Simulation summary

| Formula | Symmetry | Method | Cell volume per atom [Å³/atom] | experiment |
|---|---|---|---|---|
| Zr2CoNiSi2 | Pmc2_1, #26 | DFT-PBEsol | 14 | - |
| Sn4Cd2Te5S | Cmmm | DFT (r2SCAN) | 30 | - |
| MgRh2Bi4 | R-3m, #166 | DFT (r2SCAN) | 24 | - |
| Li8O2BrCl3 | Amm2, #38 | DFT-PBEsol | 13 | - |
| Sc2LiAgHf2Se8 | Imm2, #44 | BLYP | 26 | - |
| cesium hexafluoroplatinate(IV) (Cs2PtF6) | Fm-3m, #225 | DFT (r2SCAN) | 20 | - |
| V4W3Cr | P4/mmm, #123 | DFT-PBEsol | 14 | - |
| Ba4TeSe3S4 | Cm, #8 | r2SCAN+D3(BJ) | 31 | - |
| potarite (PdHg) | P4/mmm | DFT (r2SCAN) | 18 | volume 16.95 Å³/atom (diffraction) |
| CdSnGe2O6 | C2/c, #15 | DFT-PBEsol | 14 | - |
| K2TiF5 | Immm | hybrid DFT (HSE06) | 17 | - |
| MgHgSe2 | Cm, #8 | N12 | 28 | - |